DFT results

compound	space group	system	theory	polycrystalline shear wave velocity [km s⁻¹]	Debye temperature Θ$_{D}$ from the average sound velocity [K]	experiment
HfFe$_{2}$	#227	-	DFT (PBEsol)	2.727	379.7	-
Ga4AlP5	I-4m2	-	DFT (PBE)	3.705	444.0	-
diamond (carbon)	-	-	PET-OMat-S (machine-learned potential)	11.88	2160	transverse speed of sound 12.8 km/s (diamond), Debye temperature 2240 K (diamond, from elastic constants)
Pt	Fm-3m	-	DFT (PBEsol)	1.771	241.7	transverse speed of sound 1.67 km/s (298 K), Debye temperature 234 K (bulk value, not surface)
CsAg$_{2}$I$_{3}$	#63	-	DFT (PBEsol)	1.011	99.53	-
Ca3VSe4	Pm-3m	-	DFT (PBEsol)	2.937	339.2	-
rutile cobalt difluoride	-	-	DFT (r2SCAN)	2.796	415.1	transverse speed of sound 2.866 km/s (rutile, 298 K, isotropic Hill average from single-crystal elastic constants, ultrasonic pulse), Debye temperature 428 K (from elastic constants)
γ-cuprous chloride	-	initial structure: zinc blende	GFN1-xTB (tight binding)	1.794	219.5	transverse speed of sound 1.456 km/s (zincblende, Hill average from single-crystal stiffnesses, ultrasonic pulse), Debye temperature 240 K (sphalerite, 300 K)